{"compound": "ordered K0.5Li0.5S", "space_group": "P3m1", "method": "PBE+D3", "remark": "doubtful: it includes the strain energy of another functional's geometry", "formation enthalpy [eV atom⁻¹]": -0.93}
{"compound": "PtNi3Si8", "space_group": "P4/mmm", "method": "DFT-PBE", "formation enthalpy [eV atom⁻¹]": -0.35}
{"compound": "CsRbSnF6", "space_group": "P-3m1", "system": "ordered P-3m1 structure with 0% unlike-atom pairs", "method": "SevenNet-l3i5+D3(BJ) (machine-learned potential)", "formation enthalpy [eV atom⁻¹]": -2.87}
{"compound": "WSb2", "space_group": "Pnnm", "method": "DFT (LDA)", "formation enthalpy [eV atom⁻¹]": 0.43}
{"compound": "Ir4SiGe", "space_group": "P-6m2", "method": "DFT-PBEsol", "formation enthalpy [eV atom⁻¹]": -0.17}
{"compound": "KTlI2", "space_group": "P-3m1", "method": "DFT-PBEsol", "formation enthalpy [eV atom⁻¹]": -1.16}
{"compound": "PbCdSb4O12", "space_group": "P-31m", "method": "DFT-PBEsol", "formation enthalpy [eV atom⁻¹]": -1.46}
{"compound": "Cs2PbSnI6", "space_group": "P4/m", "method": "PET-OMat-S (machine-learned potential)", "formation enthalpy [eV atom⁻¹]": -1.12}
{"compound": "Cs2RbLaCl6", "space_group": "Fm-3m", "method": "DFT-PBE", "formation enthalpy [eV atom⁻¹]": -2.21}
{"compound": "ordered Ta0.5Nb0.5C", "space_group": "P-6m2", "method": "revPBE", "formation enthalpy [eV atom⁻¹]": -0.51}
{"compound": "Zn2Ga2C3", "space_group": "R3m", "method": "revTPSS", "remark": "doubtful: it includes the strain energy of another functional's geometry", "formation enthalpy [eV atom⁻¹]": 0.75}
{"compound": "TiCo2Pd", "space_group": "P4mm", "method": "MACE-MPA-0 (machine-learned potential)", "formation enthalpy [eV atom⁻¹]": -0.16}
{"compound": "BaSrHf2O6", "space_group": "Fm-3m", "method": "DFT-PBE", "formation enthalpy [eV atom⁻¹]": -3.30}
{"compound": "ZrTiCo2As2", "space_group": "P-4m2", "method": "r2SCAN+rVV10", "formation enthalpy [eV atom⁻¹]": -0.88}
{"compound": "YSc3GaN5", "space_group": "R3m", "method": "DFT-PBEsol", "formation enthalpy [eV atom⁻¹]": -1.62}
{"compound": "rock-salt aluminum antimonide", "method": "WC", "formation enthalpy [eV atom⁻¹]": 0.01, "experiment": "AlSb (zincblende, F-43m): formation enthalpy = -50.4 kJ/mol (298.15 K)"}
{"compound": "ZnVAsO6", "space_group": "Cm", "method": "revTPSS", "remark": "doubtful: it includes the strain energy of another functional's geometry", "formation enthalpy [eV atom⁻¹]": -1.56}
{"compound": "NbTi3Si2Ge2", "space_group": "Pm", "method": "PET-MAD-S 1.6 (machine-learned potential)", "formation enthalpy [eV atom⁻¹]": -0.47}
{"compound": "InB2Sb3", "space_group": "Fmm2", "method": "DFT (LDA)", "formation enthalpy [eV atom⁻¹]": 0.77}
{"compound": "In5GaSb6", "space_group": "P3m1", "method": "PET-OMat-S (machine-learned potential)", "formation enthalpy [eV atom⁻¹]": -0.11}
{"compound": "hafnium silicate (HfSiO4)", "space_group": "Pmc21", "method": "WC", "remark": "doubtful: it includes the strain energy of another functional's geometry", "formation enthalpy [eV atom⁻¹]": -2.96, "experiment": "HfSiO4 (I41/amd): formation enthalpy = -2050 kJ/mol (powder, 298 K, drop solution calorimetry)"}
{"compound": "LuScFe4O8", "space_group": "C2/m", "method": "DFT-PBE", "remark": "not the ground state; doubtful: it includes the strain energy of another functional's geometry", "formation enthalpy [eV atom⁻¹]": -1.99}
{"compound": "ordered MoGe0.5Si1.5", "space_group": "Aem2", "method": "DFT (LDA)", "formation enthalpy [eV atom⁻¹]": -0.48}
{"compound": "Ca2Mn6As5", "space_group": "I4/mmm", "method": "DFT-PBE", "formation enthalpy [eV atom⁻¹]": -0.41}
{"compound": "NbRh", "space_group": "Pmma", "method": "DFT-PBE", "remark": "doubtful: it includes the strain energy of another functional's geometry", "formation enthalpy [eV atom⁻¹]": -0.40}
{"compound": "Al3AsSb2", "space_group": "Cc", "method": "SCAN", "remark": "doubtful: it includes the strain energy of another functional's geometry", "formation enthalpy [eV atom⁻¹]": -0.32}
{"compound": "Sc2VC4", "space_group": "Ibam", "method": "DFT-PBE", "formation enthalpy [eV atom⁻¹]": -0.25}
{"compound": "La2MnAlO6", "space_group": "P4/mmm", "method": "DFT (LDA)", "formation enthalpy [eV atom⁻¹]": -3.36}
{"compound": "IrMoO4", "space_group": "Cmmm", "method": "DFT (LDA)", "remark": "not the ground state; doubtful: it includes the strain energy of another functional's geometry", "formation enthalpy [eV atom⁻¹]": -1.67}
{"compound": "3C-silicon carbide", "method": "DFT-PBEsol", "formation enthalpy [eV atom⁻¹]": -0.28, "experiment": "formation enthalpy = -65.3 kJ/mol (cubic, beta, 298.15 K)"}
{"compound": "CoAgSi2As2", "space_group": "R3m", "method": "MACE-MPA-0 (machine-learned potential)", "formation enthalpy [eV atom⁻¹]": 0.10}
{"compound": "NiAg3In8", "space_group": "C2", "method": "DFT-PBEsol", "formation enthalpy [eV atom⁻¹]": -0.07}